{"compound": "SnSb2Te4", "space_group": "R-3m", "method": "rev-vdW-DF2", "cell length a [Å]": 4.363, "lattice parameter c [Å]": 41.55, "crystallographic density Dx [g/cm³]": 6.346, "mean nearest-neighbor separation [Å]": 3.076, "mean spacing of neighbouring layers [Å]": 13.85, "experiment": "a = 4.296, c = 41.542 Å (powder X-ray diffraction at room temperature), density = 6.493 g/cm³ (trigonal, calculated from lattice parameters)"}
{"compound": "CaPdBr6", "space_group": "R-3", "method": "PBE", "cell length a [Å]": 6.700, "lattice parameter c [Å]": 18.56}
{"compound": "SnSi2CGe2", "space_group": "P3m1", "method": "PBE", "cell length a [Å]": 3.810, "lattice parameter c [Å]": 19.18}
{"compound": "ordered Mg0.5Zn0.5SnO3", "space_group": "R3", "system": "Sb substituting for Sn (site 2 of 2), 1 out of 8", "method": "PBEsol", "cell length a [Å]": 5.309, "lattice parameter c [Å]": 14.12, "average distance from the dopant site to its 6 nearest neighbors [Å]": 2.050, "change in cell volume per atom [%]": 0.952}